DFT results

Compound; Symmetry; Case; Method; Remark; Result; expt.
Mg2CdZn2S5; I-4m2; -; the study of doping limits (r2SCAN, against HSE06's band edges); -; "n-type Fermi-level pinning position below the conduction band edge -0.06 eV; p-type pinning level E_pin − E_VBM 0.16 eV; higher of the two doping limits, each measured into the gap from its band edge 0.16 eV"; -
zirconium aluminum carbide Zr₅Al₂C₃; R3̄m; -; r²SCAN; -; bulk modulus B 142 GPa; -
perovskite CdSnO₃; -; -; r2SCAN for the defects, against the other code's G0W0 band edges; -; "p-type limit of EF − EV(G0W0) 2.00 eV; n-type doping limit below the G0W0 CBM -1.45 eV"; -
Cu₂CdSnTeSe₃; Cm; -; the study of doping limits (r2SCAN, against HSE06's band edges); -; "p-type pinning level E_pin − E_VBM 0.07 eV; n-type Fermi-level pinning position below the conduction band edge 0.01 eV"; -
LiAlTeSe; Pna2₁; (010) surface plane; HSE06, as a correction to r2SCAN+rVV10; -; "HSE06-calculated ionization energy (IE) 6.42 eV; electron affinity χ of the lowest-energy surface calculated with HSE06 2.82 eV"; -
Sr2CoNbO6; Fm-3m; (110) surface, no spin; r²SCAN; -; E_surf 1.68 J/m^2; -
lanthanum scandium indium oxide La₈Sc₇InO₂₄; P1̄; -; HSE06; -; calculated band gap Eg 5.94 eV; -
strontium lead oxide Sr₂PbO₄; Pbam; -; HSE06; -; minimum vertical separation between the two lowest conduction bands near the CBM (HSE06, up to 5 eV) 1.14 eV; -
C₂H₆O₂Se; C2/c; -; r2SCAN+rVV10; -; V/N 9.5 Å^3/atom; volume 10.22 Å³/atom (243 K, diffraction)
MnP-type PdGe; Pnma; -; r²SCAN; -; bulk modulus B 137 GPa; -
nickel germanide NiGe₂; Cmce; -; RPBE; on (111); "RPBE electric double-layer capacitance 15.2 μF/cm²; PZC (RPBE) -0.23 V"; -
W5Si3-type V₅Si₃; -; (101) surface plane; GGA-PBEsol; -; E_vac − EF 4.31 eV; -
zinc scandium sulfide ZnSc₂S₄; Fd3̄m; -; an optimally tuned hybrid (PBE-based, with a spin-orbit correction); -; calculated direct–fundamental bandgap difference (optimally tuned hybrid functional) 0.00 eV; -
Rh2O3; Pbcn; -; r²SCAN; -; V/N 10.2 Å^3/atom; -
ZnInAsTe; R3m; (112̄0) surface plane; HSE06, as a correction to r2SCAN+rVV10; -; "HSE06-calculated ionization energy (IE) 5.39 eV; electron affinity χ of the lowest-energy surface calculated with HSE06 4.25 eV"; -
BaC₂O₂N₄·3H₂O; Pnma; -; r2SCAN+rVV10; -; "mass per unit volume 2.58 g/cm^3; E_hull (compound itself excluded from the hull) 207 meV per atom; E_coh 4.55 eV atom⁻¹"; -
strontium calcium iridium oxide Sr₂CaIrO₆; P2₁/c; -; r²SCAN; -; heat of formation -2.37 eV atom⁻¹; -
Cu2MgSnSe4; I-4; (110) surface; r²SCAN; on (110), nearest to Se and Sn; r²SCAN barrier height Eb for dissociative chemisorption of gaseous H₂ 0.776 eV; -
ZrZnGa2; P4/mmm; -; r²SCAN; -; heat of formation -0.53 eV atom⁻¹; -
intermetallic RuGa₃; P4₂/mnm; -; r²SCAN; -; bulk modulus B 123 GPa; -
SrCa₁₅Ge₁₆N₃₂; I4̄; (110) surface plane; r²SCAN; -; E_surf 1.42 J/m^2; -
magnesium vanadium oxide MgV₂O₅; Cmcm; (110) surface plane, on: anion; r2SCAN+U; -; E_ads(H) on an anion -0.49 eV; -
AgMoO₂(AsO₄); P2₁2₁2₁; (011) surface plane; r²SCAN; -; E_surf 0.37 J/m^2; -
tungsten germanide WGe₂; I4/mmm; -; r²SCAN; -; heat of formation 0.13 eV atom⁻¹; -